Crystal & Space group & Case & Theory & Remark & Result & expt. \\
\hline
CsRb2BiF6 & No. 146 & (0001) plane strained biaxially by +1% & GAM & - & calculated lowest direct bandgap 4.808 eV & - \\
KBiO2 & No. 15 & +3% biaxial strain parallel to (010), zero out-of-plane strain & B1WC & - & calculated lowest direct bandgap 2.827 eV & - \\
Ga3AlNP3 & No. 25 & - & DFT-LDA & - & calculated lowest direct bandgap 0.707 eV & - \\
Sr2AuSb & Fm-3m & - & WC & - & calculated lowest direct bandgap 0.635 eV & - \\
ordered Si0.5Sn0.5 & No. 186 & external pressure of 1 GPa & LAK & - & calculated lowest direct bandgap 0.768 eV & - \\
MgZn4STe4 & I-4 & - & HLE16 & - & calculated lowest direct bandgap 2.331 eV & - \\
Al2In2BiAsSb2 & Fmm2 & - & GGA-PBEsol & doubtful: the gap is so narrow that the bands may be crossed or inverted & calculated lowest direct bandgap 0.108 eV & - \\
Sb2O3 & P21/c & -1.2% biaxial strain in the (010) plane & DD-RSH-CAM & - & calculated lowest direct bandgap 4.070 eV & unstrained Sb2O3 (Pccn): band gap = 3.32 eV (powder, UV-Vis diffuse reflectance) \\
ordered Cd0.25Hg0.75Se0.5Te0.5 & No. 35 & same cell size and shape as MgHg3Se2Te2 & mBJ & - & calculated lowest direct bandgap 0.356 eV & - \\
InTe (indium monotelluride) & No. 166 & -2.4% biaxial strain parallel to (0001), zero out-of-plane strain & HSE06+D3(BJ) & - & calculated lowest direct bandgap 1.346 eV & unstrained InTe (tetragonal TlSe-type, I4/mcm): band gap = 0.4 eV (77 K, scanning tunnelling spectroscopy) \\
BAlAs2 & Pmm2 & -3% biaxial strain in the (001) plane & HSE & - & calculated lowest direct bandgap 0.773 eV; ΔE vs. the undeformed cell 20.29 meV per atom; average in-plane normal stress (+ tensile, − compressive) -6.287 GPa & - \\
AgTlTe & No. 62 & - & PBE0 & - & calculated lowest direct bandgap 1.766 eV & - \\
GeSi2C3 & No. 156 & same cell size and shape as TiSi2C3 & r²SCAN & - & calculated lowest direct bandgap 3.445 eV & - \\
ordered Hg0.25Zn0.5Cd0.25S0.25Se0.75 & No. 8 & (001) plane strained biaxially by +1.5% & GGA-PBEsol & - & calculated lowest direct bandgap 0.325 eV & - \\
ordered Mg0.6Zn0.4O & No. 166 & - & WC & - & calculated lowest direct bandgap 2.857 eV & - \\
ordered Ba0.5Sr0.5AgP & No. 164 & (0001) plane strained biaxially by -1.2% & HSE & - & calculated lowest direct bandgap 1.067 eV; ΔE vs. the undeformed cell 3.433 meV per atom; average in-plane normal stress (+ tensile, − compressive) -1.893 GPa & - \\